| formula | space group | system | experiment | functional | result |
|---|---|---|---|---|---|
| intermetallic GaBi | - | (110) film, slab thickness of about 13 Å | - | GGA-PBEsol | lattice constant a 4.474 Å; lattice constant b 6.327 Å; mean distance to the nearest neighbour 2.732 Å; height between the outermost atoms 11.80 Å |
| intermetallic NbPt2Al3 | Pmc21 | Pd atom occupying a Pt lattice site (Pd_Pt) (9-fold site), 25% Pd doping | - | GGA-PBE | lattice constant a 4.163 Å; lattice constant b 8.260 Å; lattice constant c 5.478 Å; mean distance from the doped site to its 9 nearest neighbours 2.763 Å; change in volume per atom 0.058 % |
| PtCu5 | Cmmm | - | - | r²SCAN | lattice constant a 3.692 Å; lattice constant b 10.79 Å; lattice constant c 3.675 Å |
| manganese nickel oxide MnNi3O4 | P2/m | Fe atom occupying a Mn lattice site (Fe_Mn), 1 in every 4 substituted | - | GGA-PBEsol | lattice constant a 2.982 Å; lattice constant b 5.840 Å; lattice constant c 4.161 Å; mean distance from the doped site to its 6 nearest neighbours 2.071 Å; change in volume per atom -0.278 % |
| rock-salt NbC | Fm-3m | - | a = 4.462 Å (cubic, X-ray diffraction), density 7.8 g/cm³ (fcc, pyrolytic deposit) | GGA-PBE | lattice constant a 4.485 Å; density 7.724 g/cm³; mean distance to the nearest neighbour 2.243 Å; shortest distance between two atoms 2.243 Å |
| molybdenum tin sulfide MoSn3S8 | R-3m | - | - | r²SCAN | lattice constant a 7.396 Å; lattice constant c 17.67 Å |
| indium aluminum antimonide InAlSb2 | R3m | - | - | GGA-PBE | lattice constant a 4.545 Å; lattice constant c 22.28 Å |
| Li2Se | Immm | Zn substituting for Li, under +0.5% of biaxial strain in the (110) plane, 12.5% Zn | - | GGA-PBE | lattice constant a 4.388 Å; lattice constant b 4.267 Å; lattice constant c 6.035 Å; mean distance from the doped site to its 4 nearest neighbours 2.744 Å; change in volume per atom 3.086 % |
| indium gallium arsenide InGaAs2 | P3m1 | - | - | r²SCAN | lattice constant a 4.150 Å; lattice constant c 20.60 Å |
| WMoS2Se2 | Pm | - | - | r2SCAN+D3(BJ) | lattice constant a 5.595 Å; lattice constant b 3.233 Å; lattice constant c 12.79 Å; density 7.206 g/cm³; mean distance to the nearest neighbour 2.443 Å; β of the conventional cell 90.86 ° |
| wurtzite GeC | P63mc | - | - | GGA-PBE | lattice constant a 3.248 Å; lattice constant c 5.345 Å |
| sulvanite-type Cu3TaS4 | P-43m | Cd substituting for Cu, 1 in 12 | - | GGA-PBEsol | lattice constant a 5.463 Å; mean distance from the doped site to its 4 nearest neighbours 2.574 Å; change in volume per atom 2.751 % |
| indium phosphide InP3 | R-3m | - | a = 7.449, c = 9.885 Å | GGA-PBE | lattice constant a 7.521 Å; lattice constant c 10.18 Å |
| stishovite (SiO2) | - | Ga atom occupying a Si lattice site (Ga_Si), 1 in every 8 substituted | - | r²SCAN | lattice constant a 4.230 Å; lattice constant c 2.709 Å; mean distance from the doped site to its 6 nearest neighbours 1.912 Å; change in volume per atom 3.590 % |
| ruthenium iridium oxide Ru3IrO8 | P2/m | N atom occupying an O lattice site (N_O) (site 4 of 4), 6.25% N doping | - | DFT-LDA | lattice constant a 4.431 Å; lattice constant b 3.085 Å; lattice constant c 8.879 Å; mean distance from the doped site to its 3 nearest neighbours 1.898 Å; change in volume per atom 0.160 % |
| GaAlAsBi | R3m | - | - | GGA-PBEsol | lattice constant a 4.237 Å; lattice constant c 20.92 Å |
| ruthenium cobalt nickel silicide RuCo2NiSi8 | Cm | - | - | GGA-PBEsol | lattice constant a 12.72 Å; lattice constant b 3.783 Å; lattice constant c 6.650 Å; density 5.285 g/cm³; mean distance to the nearest neighbour 2.308 Å; β of the conventional cell 99.48 ° |
| potassium tantalum niobium oxide K2TaNbO6 | Fm-3m | Na atom occupying a K lattice site (Na_K), 1 in every 8 substituted | - | r²SCAN | lattice constant a 7.993 Å; change in volume per atom 0.029 % |
| Mo2NbCN2 | P-6m2 | P atom occupying a C lattice site (P_C), 1 in every 4 substituted | - | GGA-PBEsol | lattice constant a 2.927 Å; lattice constant c 8.550 Å; mean distance from the doped site to its 6 nearest neighbours 2.297 Å; change in volume per atom 3.477 % |
| aluminum chloride AlCl3 | C2/m | with -1.5% equibiaxial strain applied parallel to (001) | AlCl3 (C2/m): a = 5.914, b = 10.234, c = 6.148 Å (diffraction structure refinement, on the paper's own axes) | PBE+D3(BJ) | lattice constant a 5.846 Å; lattice constant b 10.12 Å; lattice constant c 6.154 Å |
| iridium platinum silicide IrPtSi2 | P21/m | - | - | GGA-PBE | lattice constant a 5.471 Å; lattice constant b 3.577 Å; lattice constant c 6.092 Å; density 12.36 g/cm³; mean distance to the nearest neighbour 2.421 Å; β of the conventional cell 90.71 ° |
| intermetallic Pt2Al3 | P-3m1 | Si atom occupying an Al lattice site (Si_Al) (6-fold site), 1 in every 18 substituted | - | GGA-PBE | lattice constant a 4.224 Å; lattice constant c 5.250 Å; mean distance from the doped site to its 6 nearest neighbours 2.545 Å; change in volume per atom -0.392 % |
| intermetallic AgCuNiAl | F-43m | In atom occupying an Al lattice site (In_Al), 1 in every 8 substituted | - | GGA-PBE | lattice constant a 6.050 Å; mean distance from the doped site to its 8 nearest neighbours 2.712 Å; change in volume per atom 1.753 % |
| NbWS3Se | P3m1 | - | - | PBE+D3(BJ) | lattice constant a 3.253 Å; lattice constant c 12.21 Å |
| Ta2O5 | Cmmm | N substituting for O (site 3 of 3), 1 in 20 | - | r²SCAN | lattice constant a 3.831 Å; lattice constant b 13.12 Å; lattice constant c 3.862 Å; mean distance from the doped site to its 2 nearest neighbours 1.951 Å; change in volume per atom 0.602 % |
| orthorhombic OsB2 | Pmmn | - | a = 4.686, b = 2.873, c = 4.078 Å (orthorhombic OsB2 type, 300 K, Pmmn setting, powder XRD, on the paper's own axes) | GGA-PBEsol | lattice constant a 2.868 Å; lattice constant b 4.675 Å; lattice constant c 4.070 Å |
| gallium aluminum nitride GaAl3N4 | Pm | - | - | GGA-PBEsol | lattice constant a 5.042 Å; lattice constant b 3.130 Å; lattice constant c 10.84 Å |
| 2H-WSSe | P63mc | - | - | r2SCAN+rVV10 | lattice constant a 3.238 Å; lattice constant c 12.80 Å |
| In2Al3PAs4 | Imm2 | - | - | GGA-PBEsol | lattice constant a 4.093 Å; lattice constant b 4.104 Å; lattice constant c 28.94 Å; density 4.381 g/cm³; mean distance to the nearest neighbour 2.475 Å; shortest distance between two atoms 2.404 Å |
| C54 TiSi2 | - | - | a = 4.8, b = 8.268, c = 8.552 Å (diffraction, on the paper's own axes), density 4.07 g/cm³ | GGA-PBEsol | lattice constant a 4.757 Å; lattice constant b 8.176 Å; lattice constant c 8.505 Å; density 4.178 g/cm³; mean distance to the nearest neighbour 2.523 Å; shortest distance between two atoms 2.516 Å |
| HfZrTi2N4 | I-4m2 | - | - | GGA-PBEsol | lattice constant a 4.395 Å; lattice constant c 8.741 Å |
| Zn2Li2PAs | R3m | S atom occupying a P lattice site (S_P), +1.2% biaxial strain in the (0001) plane (cubic {111}), 1 in 4 substituted | - | GGA-PBE | lattice constant a 4.196 Å; lattice constant c 20.27 Å; mean distance from the doped site to its 8 nearest neighbours 2.589 Å; change in volume per atom 0.355 % |